Computed values

Formula, Symmetry, System, Theory, Volume per atom [Å^3/atom], experiment
Hf2InC MAX phase, P63/mmc, at 8 GPa, PET-MAD-S 1.6 (machine-learned potential), 16.5, -
AgTaO3, C2/m, -0.8% biaxial strain in the (010) plane, DFT-PBEsol, 14.3, unstrained AgTaO3 (R3c): volume 12.10 Å³/atom (diffraction)
hexagonal molybdenum mononitride, P-62m, -, DFT (r2SCAN), 10.8, MoN (P63mc): volume 10.01 Å³/atom (diffraction)
monoclinic Cu2SbAsS8, C2, -, PBEsol+D3(BJ), 21.6, -
orthorhombic HfMoGa, Imma, -, PET-MAD-S 1.6 (machine-learned potential), 17.3, -
BaMgPt2Zn, I-4m2, -, DFT (r2SCAN), 21.6, -
LaHgHfSb3, P21/m, -, r2SCAN+D3(BJ), 27.0, -
rhombohedral gallium(III) antimonide, R-3m, -2% strain applied along the [0001] axis, DFT (r2SCAN), 28.7, -
WNi4, I4/m, +2.4% uniaxial strain along [110], MEAM (force field), 11.7, unstrained WNi4 (I4/m): volume 11.67 Å³/atom (diffraction)
monoclinic V4Ni, C2/m, -, hybrid DFT (HSE06), 12.4, -
CoSn2, I4/mcm, -, TM, 17.6, volume 18.42 Å³/atom (diffraction)
trigonal Ga3AlP2Sb2, P3m1, -, SevenNet-0 (machine-learned potential), 24.9, -
CrB-type YGe, -, -, DFT (r2SCAN), 22.7, -
Au5Sn, R32, at 20 GPa, hybrid DFT (HSE06), 16.4, Au5Sn (R32) at ambient pressure: volume 17.88 Å³/atom (diffraction)
L13 Pt3Cu, -, -, DFT-PBEsol, 14.2, -
tetragonal BaPtZn2Ga, I4mm, -, BLYP, 23.9, -
HfCu4Ga, F-43m, -, DFT (r2SCAN), 13.6, -
hexagonal ReNi5, P-62m, -, DFT-PBEsol, 11.0, -
tetragonal Sr2GeTe2F2, P-4m2, -, DFT-PBEsol, 25.5, -
ferroelectric lithium metaniobate, -, under biaxial strain of -2% in the (0001) plane, PET-OMat-S (machine-learned potential), 10.8, "unstrained LiNbO3 (R3c): volume 10.63 Å³/atom (293 K, diffraction)"
monoclinic Bi2Te5, C2/m, -, HSE06+D3(BJ), 32.5, -
tetragonal K2LiScI2Br4, I4/m, -, PET-OMAD-S (machine-learned potential), 30.9, -
trigonal TaTi5C6, P-3m1, -, DFT-PBEsol, 10.1, -
SrMgSb, I4/mmm, at 2 GPa, DFT-PBEsol, 27.6, -
monoclinic TiTa2W3, P2/m, -, r2SCAN+SOC, 16.6, -
monoclinic Sn2Ge3Se2Te3, Cm, -, DFT-PBEsol, 26.6, -
Zr2PbGeS6Se2, Cm, -0.5% biaxial strain in the (100) plane, rVV10, 24.3, -
orthorhombic phosphorus(III) fluoride, Ama2, at 2 GPa, r2SCAN+D3(BJ)-ATM, 14.6, -
hexagonal La2Pd2GeAs, P-6m2, at 2 GPa, DFT (r2SCAN), 22.4, -
Ta3Au2, I4/mmm, -, DFT-PBEsol, 17.2, -
rock-salt tantalum(IV) carbide, Fm-3m, +3% strain applied along the [110] axis, hybrid DFT (HSE06), 11.2, unstrained TaC (Fm-3m): volume 11.04 Å³/atom (diffraction)
monoclinic Lu2ScSn3O6, C2/m, -, HISS, 15.9, -